According to BLYP, monoclinic Cd2O8Zr3 (space group C2/m) (-2.4% uniaxial deformation along [001], cell otherwise fixed) has a computed smallest direct gap of 3.643 eV.
According to hybrid DFT (HSE06), CaLaPTe (space group R3m) (on the lattice of CaLaAsTe) has a computed smallest direct gap of 2.193 eV.
At the hybrid DFT (HSE06) level, monoclinic tin niobate (SnNb2O6) (space group C2/c) shows a computed smallest direct gap of 2.803 eV.
According to r²SCAN0, chalcopyrite copper indium selenide (+1.6% uniaxial deformation along [110], cell otherwise fixed) has a computed smallest direct gap of 1.559 eV. Measurements on unstrained CuInSe2 (chalcopyrite, I-42d) find a band gap of 1.0 eV (298 K).
According to DD-r²SCANH, monoclinic Ba2O6PbSn (space group C2/m) (+1% axial strain in the [100] direction) has a computed smallest direct gap of 1.857 eV.
At the hybrid DFT (HSE06) level, orthorhombic silicon(IV) oxide (SiO2) (space group Pna21) shows a computed smallest direct gap of 7.650 eV. When SiO2 (P42/mnm) is measured, the optical gap is 8.75 eV (single crystal, 290 K, optical absorption threshold).
At the hybrid DFT (HSE06) level, tetragonal Pb4SSe2Te (space group P4/mmm) (ε_biax = -0.5% in the (001) plane) shows a computed smallest direct gap of 0.515 eV.
According to DD-RSH-CAM, zincblende beryllium selenide (sheared by +1.5% between the [001] and [110] axes) has a computed smallest direct gap of 5.731 eV. As measured, unstrained BeSe (zincblende, F-43m) has a smallest direct gap of 5.5 eV (direct gap at zone centre).